Calculated properties

formula; space group; case; theory; remark; highest zone-center phonon [cm⁻¹]; experimental value
scandium aluminate (ScAlO3); P2_1/m; -; PBEsol; without LO-TO splitting; 796; -
Pd2Ga3; P-3m1; -; HSE06; without LO-TO splitting; 217; -
ZrSe2; R-3m; -; rVV10; without LO-TO splitting; 246; -
Mg2NaAlTe4; I-42m; keeping the Mg2AgAlTe4 lattice; r2SCAN; without LO-TO splitting; 331; -
BaVAsO6; P312; -; PET-OMAD-S (machine-learned potential); without LO-TO splitting; 699; -
ordered CdS0.2Se0.6Te0.2; R3m; at 4 gigapascals; PET-OMAD-S (machine-learned potential); without LO-TO splitting; 301; -
Al5P2As2N; R3m; -; PET-OMat-S (machine-learned potential); without LO-TO splitting; 678; -
W2MoRu; Fm-3m; keeping the Nb2MoRu lattice; r2SCAN; without LO-TO splitting; 204; -
ScCu4Au; F-43m; keeping the ScNi4Au lattice; PBEsol; without LO-TO splitting; 380; -
Mo2CoB2; Immm; -0.5% (001) biaxial strain; r2SCAN; without LO-TO splitting; 646; -
W3Rh5; Amm2; at 4.5 gigapascals; PBEsol; without LO-TO splitting; 256; -
ordered YTe0.5S0.5; R-3m; -; HSE06; without LO-TO splitting; 315; -
magnesium gallate (MgGa2O4); Cmcm; -; r²SCAN+D4; without LO-TO splitting; 728; MgGa2O4 (alloy, Fd-3m): highest zone-centre phonon = 744 cm⁻¹ (Raman)
LaCu2Si; R-3m; on the lattice of LaNi2Si; r2SCAN; without LO-TO splitting; 378; -
AgLiCdO2; C2/m; -; MACE-MPA-0+D3(BJ) (machine-learned potential); without LO-TO splitting; 566; -
CsPbBiI6; P312; -; r2SCAN; without LO-TO splitting; 120; -